First-principles data

Compound & Space group & Theory & Volume [Å³ per atom] & measured \\
\hline
ordered AlAs0.25P0.75 & P-43m, no. 215 & DFT (PBE) & 21.8 & - \\
ordered Sc0.5Ga0.5N & R-3m, no. 166 & PET-OMAD-S+D3(BJ) (machine-learned potential) & 10.1 & - \\
GaAlNP & P3m1 & PET-OMAD-S+D3(BJ) (machine-learned potential) & 14.6 & - \\
SnPbTe2 & P4/mmm, no. 123 & DFT (PBE) & 34.1 & - \\
Zr2Fe & I4/mcm, no. 140 & PET-OMat-S (machine-learned potential) & 18.7 & volume 19.01 Å³/atom (diffraction) \\
ZnTe & F-43m, no. 216 & RPBE & 31.7 & volume 28.22 Å³/atom (diffraction) \\
In5GaSe4S2 & Cm, no. 8 & rev-vdW-DF2 & 28.0 & - \\
VF4 & P2_1/c, no. 14 & r²SCAN+D3(BJ) & 12.1 & volume 12.83 Å³/atom (diffraction) \\
MgZnSnO4 & Imma, no. 74 & rigid-ion Morse (force field) & 11.4 & - \\
Ba2TiSnO6 & Fm-3m, no. 225 & rigid-ion Morse (force field) & 13.4 & - \\
alpha-GeSe & Pnma & DFT-LDA & 21.4 & volume 22.91 Å³/atom (diffraction) \\
RuPt & Pmn2_1, no. 31 & PET-OMat-S (machine-learned potential) & 14.7 & - \\
tetradymite-type Sb2SeTe2 & - & PET-OMAD-S+D3(BJ) (machine-learned potential) & 28.0 & volume 30.32 Å³/atom (302 K, diffraction) \\
Ga3PAs2 & P3m1 & DFT (PBEsol) & 21.8 & - \\
C54 TiGe2 & - & DFT (r2SCAN) & 15.8 & volume 15.97 Å³/atom (diffraction) \\
NiSbS & P2_13, no. 198 & DFT (PBEsol) & 16.7 & volume 17.41 Å³/atom (diffraction) \\
In2GaAsP2 & Cc & DFT (PBEsol) & 24.3 & - \\
CuAuSn & I4/mmm, no. 139 & DFT (PBE) & 18.7 & - \\
YScInN3 & Imm2, no. 44 & SevenNet-0 (machine-learned potential) & 13.2 & - \\
Cd2HgSeTe2 & P3m1, no. 156 & DFT (PBEsol) & 32.4 & - \\
ordered ZnTe0.5Se0.5 & C2, no. 5 & PET-OMAD-S+D3(BJ) (machine-learned potential) & 24.3 & - \\
WVS4 & C2/m, no. 12 & PBE+D3(BJ) & 16.9 & - \\
Zr2CoNi3Si4 & C222, no. 21 & DFT (PBEsol) & 13.4 & - \\
TiNbSi4 & F222, no. 22 & DFT (PBEsol) & 14.1 & - \\
CoNi2Cu2 & I4/mmm, no. 139 & EAM (force field) & 11.3 & - \\
TlIn2P3 & P3m1, no. 156 & MACE-MPA-0 (machine-learned potential) & 27.1 & - \\
cubic CuRh2O4 & - & DFT (PBEsol) & 10.9 & CuRh2O4 (I41/amd): volume 10.76 Å³/atom (295 K, diffraction) \\
SrCaSbI & P4/mmm, no. 123 & PBE+D4 & 35.0 & - \\
ordered Ba0.5Ca0.5ZrO3 & P4/mmm, no. 123 & rigid-ion Morse (force field) & 14.4 & - \\
CoPtNi & P4/nmm, no. 129 & SevenNet-0 (machine-learned potential) & 12.6 & - \\
Ti2W3 & C2/m, no. 12 & DFT (PBEsol) & 15.6 & - \\
ilmenite-type ZnTiO3 & R-3 & SevenNet-0 (machine-learned potential) & 10.7 & - \\